Formula; Space group; Case; experiment; Functional; Remark; Result
Li2MgZnBi2; P-4m2, tetragonal; -; -; mBJ; -; hole mass (harmonic mean over directions) 0.103 m_e
Au2AgSn2; P3m1; -; -; PBEsol; -; volume 22 Å³ per atom
Y2VAsO8; I-4m2, tetragonal; -; -; PBE0; -; calculated band gap 5.8 eV
LaScPt2; Amm2; -; -; HSE06; without LO-TO splitting; top optical phonon 180 cm⁻¹
IrCoCu2Al4; Cmm2, orthorhombic; -; -; PBEsol; -; lowest optical phonon at the zone centre (negative if imaginary) 103.6 cm⁻¹
Ni3AuIn4; Im-3m, cubic; -; -; HSE12; without LO-TO splitting; top optical phonon 199 cm⁻¹
NaCaAt3; P6_3/mmc, hexagonal; pressure: 3 GPa; -; r2SCAN; -; volume 41 Å³ per atom
Ti4Co3Cu; Pmmm; -; -; PBEsol; -; bulk modulus 175 GPa
Cs3TaO2S2; Imm2, orthorhombic; -; -; PBEsol; -; "density 3.932 g/cm³; mean distance to the nearest neighbour 2.402 Å; lattice constant a 6.616 Å; lattice constant b 10.87 Å; lattice constant c 7.936 Å; mean distance from the Ta site to its 2 nearest neighbours 1.816 Å"
BaPt2P4; Immm, orthorhombic; -; -; r2SCAN; -; volume 20 Å³ per atom
SrZn2O3; Immm; -; -; HSE06; -; calculated band gap 2.9 eV
MnCo2Pb3; Cmmm; -; -; SevenNet-l3i5 (machine-learned potential); -; bulk modulus 87 GPa
GdYO2F2; C2/m, monoclinic; -; -; HSE06; -; "largest spin moment on one atom 6.934 μB; energy of mixing from GdOF and YOF in the R-3m structure 2.374 meV/atom"
KHg2InSe4; I222; +4.5% shear strain between [100] and [010]; -; PBEsol; -; "lowest optical phonon at the zone centre (negative if imaginary) 32.61 cm⁻¹; mean electronic relative permittivity 7.027; long-wavelength refractive index (mean over directions) 2.651"
Ba2Zn4Bi3P; C222, orthorhombic; -; -; r2SCAN; -; energy of formation -0.4 eV per atom
Nb3Ti2Mo4; P-3m1; on the lattice of Nb3W2Mo4; -; MS-PBEl; doubtful; density of states within about 0.2 eV of the Fermi level 1.062 states/eV per atom
ScAlO3; Pmc21; -; ScAlO3 (Pnma): volume 9.30 Å³/atom (283 K, diffraction); r2SCAN; -; volume 10 Å³ per atom
Na2YAgI6; R3, rhombohedral; -; -; r2SCAN; doubtful; hole mass (harmonic mean over directions) 0.926 m_e
Zr3PdAl3Si2; P-62m; -; -; r2SCAN; -; resistivity at 300 K 127 μΩ cm
Sn3BiSbSe6; P312, trigonal; -; -; PBEsol; -; "transverse speed of sound in a polycrystal 1.739 km/s; elastic Debye temperature 189.9 K"
L10 MnPd; -; biaxially strained by -0.5% in the (001) plane; -; LAK; -; net moment 0.0 μB per atom
CaPt3Al2; P6/mmm, hexagonal; -; -; optB86b-vdW; -; calculated band gap 0.0 eV
cubic spinel Zn2SiO4; -; -; Zn2SiO4 (R-3): volume 12.46 Å³/atom (diffraction); MACE-MPA-0 (machine-learned potential); -; volume 10 Å³ per atom
Mg4AlGa3As4O4; P1; -; -; r2SCAN; -; energy of formation -1.5 eV per atom